Calculations on the monoclinic Al$_4$Cu(001) surface in C2/m (11.9 Å film) with DFT (PBE) yield a density of states within about 0.2 eV of the Fermi level of 0.402 states/eV per atom. With DFT (PBEsol), we obtain for α-molybdenum disilicide a volume of 13.3 Å³/atom. In the lab, it shows a volume of 13.42 Å³/atom (diffraction).